PET-MAD-S 1.6 (machine-learned potential) gives GaScInN₃ (No. 107) (remark: without LO-TO splitting) a maximum zone-center phonon frequency (no LO-TO splitting) of 680 cm^-1.

MACE-MPA-0 (machine-learned potential) predicts that CsSnP (No. 129) (remark: without LO-TO splitting) has a maximum zone-center phonon frequency (no LO-TO splitting) of 410 cm^-1.

GGA-PBEsol predicts that PbHgO2 (R-3m) (remark: without LO-TO splitting) has a maximum zone-center phonon frequency (no LO-TO splitting) of 624 cm^-1.

GGA-PBE gives B1 yttrium antimonide (remark: without LO-TO splitting) a maximum zone-center phonon frequency (no LO-TO splitting) of 159 cm^-1.

EAM (force field) gives C15 ZrMo₂ (remark: without LO-TO splitting) a maximum zone-center phonon frequency (no LO-TO splitting) of 312 cm^-1.

PET-OMAD-S (machine-learned potential) gives KZnP (No. 194) (remark: without LO-TO splitting) a maximum zone-center phonon frequency (no LO-TO splitting) of 322 cm^-1.

GGA-PBEsol gives rock salt hafnium nitride (pressure: 12 GPa) (remark: without LO-TO splitting) a maximum zone-center phonon frequency (no LO-TO splitting) of 549 cm^-1.

GGA-PBEsol predicts that Ga₂AlAs₃ (No. 119) (remark: without LO-TO splitting) has a maximum zone-center phonon frequency (no LO-TO splitting) of 372 cm^-1.

PET-OMAD-S (machine-learned potential) predicts that B11 TiCu (remark: without LO-TO splitting) has a maximum zone-center phonon frequency (no LO-TO splitting) of 304 cm^-1.

GGA-PBEsol gives Mo₂GeSi₃ (No. 99) (remark: without LO-TO splitting) a maximum zone-center phonon frequency (no LO-TO splitting) of 425 cm^-1.

GGA-PBEsol predicts that cubic dicalcium silicide (remark: without LO-TO splitting) has a maximum zone-center phonon frequency (no LO-TO splitting) of 222 cm^-1.

r²SCAN gives YSe (yttrium monoselenide) (No. 225) (in the unit cell of YS) (remark: without LO-TO splitting) a maximum zone-center phonon frequency (no LO-TO splitting) of 258 cm^-1.

GGA-PBEsol gives WRuN (R3m) (remark: without LO-TO splitting) a maximum zone-center phonon frequency (no LO-TO splitting) of 539 cm^-1.

GGA-PBEsol predicts that MgGeN₂ (magnesium germanium nitride) (No. 166) (remark: without LO-TO splitting) has a maximum zone-center phonon frequency (no LO-TO splitting) of 670 cm^-1.

MACE-MPA-0 (machine-learned potential) predicts that HfZrCSi (P4/mmm) (remark: without LO-TO splitting) has a maximum zone-center phonon frequency (no LO-TO splitting) of 413 cm^-1.

GGA-PBEsol gives In₃P₂Sb (No. 44) (remark: without LO-TO splitting) a maximum zone-center phonon frequency (no LO-TO splitting) of 315 cm^-1. Experimentally, In3P2Sb (alloy, F-43m) has a highest zone-centre phonon of 295 cm⁻¹ (film, room-temperature Raman scattering).